r2SCAN predicts that CaMnCoP₂ (space group I-4m2, No. 119) (remark: without LO-TO splitting) has a maximum zone-center phonon frequency (no LO-TO splitting) of 430 cm-1.

PET-OMAD-S (machine-learned potential) predicts that ordered ZrSiTe₀.₅Se₀.₅ (space group P4mm, No. 99) ((110) biaxial strain, ε∥ = +2%, ε⊥ = 0) (remark: without LO-TO splitting) has a maximum zone-center phonon frequency (no LO-TO splitting) of 308 cm-1.

PBEsol predicts that Pb₄CdSTe₄ (space group R-3m, No. 166) ((0001) biaxial strain, ε∥ = +1.6%, ε⊥ = 0) (remark: without LO-TO splitting) has a maximum zone-center phonon frequency (no LO-TO splitting) of 177 cm-1.

PBEsol gives Ti3Mo3Ge2Si (space group P-62m) (+1% uniaxial strain along [0001]) (remark: without LO-TO splitting) a maximum zone-center phonon frequency (no LO-TO splitting) of 455 cm-1.

r2SCAN predicts that vacancy-ordered double perovskite cesium hafnium bromide (space group Fm-3m, No. 225) (remark: without LO-TO splitting) has a maximum zone-center phonon frequency (no LO-TO splitting) of 200 cm-1.

HSE12s predicts that FeCd₂Ag (space group P4/mmm, No. 123) (remark: doubtful; without LO-TO splitting) has a maximum zone-center phonon frequency (no LO-TO splitting) of 166 cm-1.

PET-OMat-S (machine-learned potential) predicts that In5PSb4 (space group R3m) (remark: without LO-TO splitting) has a maximum zone-center phonon frequency (no LO-TO splitting) of 281 cm-1.

HSE06 predicts that Ni₃PdTl₈ (space group Pm-3m, No. 221) (remark: without LO-TO splitting) has a maximum zone-center phonon frequency (no LO-TO splitting) of 140 cm-1.

HSE06 predicts that Ag₃BiSe₄ (space group C2/m, No. 12) (remark: without LO-TO splitting) has a maximum zone-center phonon frequency (no LO-TO splitting) of 204 cm-1.

r2SCAN predicts that CsRbZnSe (space group F-43m) (on the lattice of CsRbZnTe) (remark: without LO-TO splitting) has a maximum zone-center phonon frequency (no LO-TO splitting) of 66 cm-1.

r2SCAN predicts that NaGdSe₂ (space group R-3m, No. 166) (under biaxial strain of -1.6% in the (0001) plane) (remark: without LO-TO splitting) has a maximum zone-center phonon frequency (no LO-TO splitting) of 192 cm-1.

PBEsol predicts that Hf₂VC₂ (space group R-3m, No. 166) (remark: without LO-TO splitting) has a maximum zone-center phonon frequency (no LO-TO splitting) of 651 cm-1.

r2SCAN predicts that Zn₆ZrO₈ (space group Fm-3m, No. 225) (remark: without LO-TO splitting) has a maximum zone-center phonon frequency (no LO-TO splitting) of 645 cm-1.

PBEsol predicts that Hf₃MoC₂Si₂ (space group P3m1, No. 156) (remark: without LO-TO splitting) has a maximum zone-center phonon frequency (no LO-TO splitting) of 622 cm-1.

PBEsol predicts that TlLiCd₃O₄ (space group Cm, No. 8) (fixed CsLiCd₃O₄ cell) (remark: without LO-TO splitting) has a maximum zone-center phonon frequency (no LO-TO splitting) of 505 cm-1.

r2SCAN gives MgCN2 (space group P63/mmc) (remark: without LO-TO splitting) a maximum zone-center phonon frequency (no LO-TO splitting) of 2287 cm-1.

PBEsol gives CaMnSi₂O₆ (space group R-3, No. 148) (remark: without LO-TO splitting) a maximum zone-center phonon frequency (no LO-TO splitting) of 1043 cm-1.

PBEsol predicts that Zr2Co3Al (space group R-3m) (remark: without LO-TO splitting) has a maximum zone-center phonon frequency (no LO-TO splitting) of 438 cm-1.

r2SCAN gives rutile germania ((110) biaxial strain, ε∥ = -2.25%, ε⊥ = 0) (remark: without LO-TO splitting) a maximum zone-center phonon frequency (no LO-TO splitting) of 918 cm-1. In the lab, unstrained GeO2 (rutile-type, P42/mnm) shows a highest zone-centre phonon of 873 cm⁻¹ (300 K, micro-Raman spectroscopy).

SevenNet-l3i5 (machine-learned potential) predicts that Ba₃W₂N₆ (space group I4/mmm, No. 139) (remark: without LO-TO splitting) has a maximum zone-center phonon frequency (no LO-TO splitting) of 844 cm-1.

PBEsol gives MgYAlPb₂ (space group P3m1, No. 156) (remark: without LO-TO splitting) a maximum zone-center phonon frequency (no LO-TO splitting) of 228 cm-1.

HSE06+D3(BJ) gives ScSeF (space group C2/m) (on the lattice of InSeF) (remark: without LO-TO splitting) a maximum zone-center phonon frequency (no LO-TO splitting) of 423 cm-1.

HISS predicts that Ni₃ZnAl₂ (space group P4/mmm, No. 123) (remark: without LO-TO splitting) has a maximum zone-center phonon frequency (no LO-TO splitting) of 348 cm-1.

r2SCAN predicts that Sn2Ge2S3Se (space group Cm) (-1% biaxial strain in the (001) plane) (remark: doubtful: it relaxed to a cell whose proportions differ from the given one's by over 8%; without LO-TO splitting) has a maximum zone-center phonon frequency (no LO-TO splitting) of 249 cm-1.

MACE-MPA-0 (machine-learned potential) predicts that SrLaAu₂Ga₂ (space group P-3m1, No. 164) (remark: without LO-TO splitting) has a maximum zone-center phonon frequency (no LO-TO splitting) of 151 cm-1.

PBEsol gives gallium antimonide-I (remark: without LO-TO splitting) a maximum zone-center phonon frequency (no LO-TO splitting) of 219 cm-1. As measured, it has a highest zone-centre phonon of 226 cm⁻¹ (by Raman scattering, on a bulk sample).

PBEsol gives In6WO12 (space group R-3) (remark: without LO-TO splitting) a maximum zone-center phonon frequency (no LO-TO splitting) of 800 cm-1.

SevenNet-l3i5+D3(BJ) (machine-learned potential) predicts that In4AlAs3Sb2 (space group Cm) (remark: without LO-TO splitting) has a maximum zone-center phonon frequency (no LO-TO splitting) of 332 cm-1.

optB88-vdW gives ordered Sn₀.₁Ge₀.₃Si₀.₆ (space group I-4m2, No. 119) (remark: without LO-TO splitting) a maximum zone-center phonon frequency (no LO-TO splitting) of 448 cm-1.

LDA predicts that Al₂InP₃ (space group P6₃22, No. 182) (remark: without LO-TO splitting) has a maximum zone-center phonon frequency (no LO-TO splitting) of 331 cm-1.

rVV10 gives TaMoS₃Te (space group P3m1, No. 156) (under biaxial strain of +2% in the (0001) plane) (remark: without LO-TO splitting) a maximum zone-center phonon frequency (no LO-TO splitting) of 401 cm-1.

r2SCAN predicts that K2CdGeSe4 (space group I-4) (remark: without LO-TO splitting) has a maximum zone-center phonon frequency (no LO-TO splitting) of 273 cm-1.